- W2MoGeSi5 (Cm), +2% biaxial strain in the (100) plane: r²SCAN DOS within ~0.2 eV of EF 0.086 states/eV per atom, E_strained − E_unstrained 17.81 meV per atom, mean in-plane stress σ∥ (positive = tensile) 10.10 GPa
- Au (gold) (Fm-3m): BLYP DOS within ~0.2 eV of EF 0.292 states/eV per atom, Fermi-surface average of vF 13.58 10⁵ m/s, VRH shear modulus G 23.04 GPa, Young's modulus (Voigt–Reuss–Hill average) 65.41 GPa, elastic tensor component C11 149.9 GPa, elastic tensor component C12 127.4 GPa; vs measured: shear modulus 27 GPa, Young's modulus 78 GPa (isotropic), C11 186 GPa (fcc, single crystal, 298 K), C12 157 GPa (fcc, single crystal, 298 K)
- Ga1 In1 N4 Sb2 (P3m1), cell parameters taken from InGaAl₂N₄: GGA-PBEsol DOS within ~0.2 eV of EF 0.192 states/eV per atom
- C1 N1 Ta1 V1 (P3m1), under biaxial strain of +4.5% in the (10-10) plane: TPSS DOS within ~0.2 eV of EF 0.729 states/eV per atom, Fermi-surface average of vF 2.641 10⁵ m/s
- B1 In1 Sb2 (P3m1): PBE+D3(BJ) DOS within ~0.2 eV of EF 0.243 states/eV per atom, Fermi-surface average of vF 4.758 10⁵ m/s
- Ag1 Al2 Cu5 (Amm2): LAK (remark: doubtful: the k-mesh, or the interpolation on it, may be too coarse) DOS within ~0.2 eV of EF 0.295 states/eV per atom
- TaWS4, sheet, -0.75% uniaxial strain in its plane, at right angles to a shortest lattice vector: GGA-PBE DOS within ~0.2 eV of EF 0.412 states/eV per atom
- Ag2 Fe1 Ga1 Te4 (I-4), cell parameters taken from Ag₂GaAlTe₄: LDA DOS within ~0.2 eV of EF 0.671 states/eV per atom, spin polarization P close to the Fermi level -14.16 %, largest local magnetic moment (spin contribution) 2.719 μ_B
- Ca1 Pd5 Se1 (P4/mmm): GGA-PBE DOS within ~0.2 eV of EF 0.361 states/eV per atom
- bcc molybdenum: GGA-PBE DOS within ~0.2 eV of EF 0.631 states/eV per atom, Fermi-surface average of vF 7.718 10⁵ m/s, structural energy difference ΔE relative to the fcc phase -420.0 meV per atom
- C3 Ge1 Sn4 (P3m1): rVV10 DOS within ~0.2 eV of EF 0.231 states/eV per atom
- antiperovskite La3InN (Pm-3m), -1.2% biaxial strain in the (001) plane: MS2 DOS within ~0.2 eV of EF 0.483 states/eV per atom
- Ta1 Ti1 (P-3m1): PBE+SOC DOS within ~0.2 eV of EF 1.417 states/eV per atom, Fermi-surface average of vF 2.823 10⁵ m/s
- PdCoTe2Se2 (P2/m): r²SCAN DOS within ~0.2 eV of EF 0.331 states/eV per atom
- AlB2-type lutetium diboride, (0001) biaxial strain, ε∥ = -1.5%, ε⊥ = 0: LDA DOS within ~0.2 eV of EF 0.302 states/eV per atom, Fermi-surface average of vF 6.782 10⁵ m/s
- H1 Mo1 V1 (Cm), cell parameters taken from TiMoH: GGA-PBE DOS within ~0.2 eV of EF 0.551 states/eV per atom, Fermi-surface average of vF 3.973 10⁵ m/s
- Ge2 Pt2 Th1 (P4/nmm), under biaxial strain of +1% in the (001) plane: r²SCAN DOS within ~0.2 eV of EF 0.368 states/eV per atom, mean in-plane stress σ∥ (positive = tensile) 1.634 GPa
- ZrGa2-type TiAl₂, ε_[100] = +2.4%, uniaxial: PW91 DOS within ~0.2 eV of EF 0.475 states/eV per atom
- Al4 Ni3 Pt1 (P4/mmm), under biaxial strain of +2% in the (100) plane: r2SCAN+rVV10 DOS within ~0.2 eV of EF 0.405 states/eV per atom
- cubic lanthanum(III) hydride, ε_[110] = +1%, uniaxial: LDA (VWN) (remark: doubtful) DOS within ~0.2 eV of EF 0.036 states/eV per atom
- IrRh2NiAl4 (Pmm2): r²SCAN DOS within ~0.2 eV of EF 0.392 states/eV per atom
- Ge3 Ir1 La1 (I4mm), at a pressure of 4 GPa: GGA-PBE DOS within ~0.2 eV of EF 0.312 states/eV per atom
- HfZrSe2Te2, sheet, +1.5% uniaxial strain along a shortest lattice vector: GGA-PBEsol (remark: doubtful) DOS within ~0.2 eV of EF 0.127 states/eV per atom
- Y4BiAsO4 (C2/m), -4.5% uniaxial strain along [010]: MS2 DOS within ~0.2 eV of EF 0.134 states/eV per atom, E_strained − E_unstrained 11.10 meV per atom, uniaxial stress (tension positive) -3.865 GPa
- CsCl-type LaZn (Pm-3m): PBE+D3 DOS within ~0.2 eV of EF 1.019 states/eV per atom, Fermi-surface average of vF 4.292 10⁵ m/s
- Se (elemental selenium) (C2/m), at a pressure of 1 GPa: LDA (remark: doubtful) DOS within ~0.2 eV of EF 0.158 states/eV per atom
- S2 Sb2 Te1 (I4/mmm): GGA-PBEsol (remark: doubtful) DOS within ~0.2 eV of EF 0.135 states/eV per atom
- Co1 Ni2 Si6 (Immm), under biaxial strain of -0.8% in the (001) plane: LDA DOS within ~0.2 eV of EF 0.138 states/eV per atom, E_strained − E_unstrained 1.866 meV per atom, mean in-plane stress σ∥ (positive = tensile) -2.858 GPa
- C2 Nb1 Ta1 (P4/mmm): WC DOS within ~0.2 eV of EF 0.340 states/eV per atom, Fermi-surface average of vF 8.503 10⁵ m/s
- HfTi2Si2 (I4/mmm), +2.4% biaxial strain in the (110) plane, other dimensions held: GGA-PBE DOS within ~0.2 eV of EF 0.717 states/eV per atom, mean in-plane stress σ∥ (positive = tensile) 7.313 GPa
- SiIn (F-43m): GGA-PBE DOS within ~0.2 eV of EF 0.712 states/eV per atom, Fermi-surface average of vF 6.627 10⁵ m/s, relative energy vs. the I-4m2 polymorph 56.01 meV per atom
- Co3 Rh1 (P2₁/m), under biaxial strain of -4.5% in the (100) plane: LDA DOS within ~0.2 eV of EF 1.343 states/eV per atom, spin polarization P close to the Fermi level 4.09 %, largest local magnetic moment (spin contribution) 1.362 μ_B, mean in-plane stress σ∥ (positive = tensile) -21.71 GPa